First-principles data

Q: What does hybrid DFT (HSE06) give for Sn$_{2}$SI$_{2}$ in R$\bar{3}$m?
A: The theoretical least direct gap is 1.19 eV.

Q: What does hybrid DFT (HSE06) give for Ga$_{2}$BAs$_{3}$O$_{12}$ in I$\bar{4}$?
A: The volume is 14.6 Å³/atom.

Q: What does DFT (r2SCAN) give for ScAsP$_{4}$ in P2$_{1}$/m?
A: The energy of formation is -0.51 eV/atom.

Q: What does r2SCAN+rVV10 give for PbBa$_{3}$Se$_{4}$ in Pm$\bar{3}$m?
A: The density is 5.65 g/cm³, the energy above competing phases is 22 meV/atom and the cohesive energy is 4.51 eV/atom.

Q: What does r2SCAN, from the optical spectrum give for TiBiS$_{2}$ in R$\bar{3}$m?
A: The plasma energy of the free electrons is 5.33 eV.

Experimentally, Re3As7 (Im-3m) has a volume of 16.54 Å³/atom (diffraction).
Task: estimate the DFT (PBEsol) result for Re3As7 in Im-3m.
Answer: volume 16.7 Å³/atom

Q: What does hybrid DFT (HSE06) give for MgNa$_{2}$SiS$_{4}$ in C2?
A: The theoretical least direct gap is 4.61 eV.

Q: What does hybrid DFT (HSE06) give for CdAg$_{2}$Rb$_{4}$Te$_{4}$ in Amm2?
A: The theoretical band gap is 1.34 eV.